DFT results

[GFN1-xTB (tight binding)] 2H-germanium, biaxially strained by -1.2% in the (0001) plane (remark: without LO-TO splitting): top optical phonon = 243 cm⁻¹ [measured: unstrained Ge (4-layer polytype, P63/mmc): highest zone-centre phonon 299 cm⁻¹ (powder, Raman)]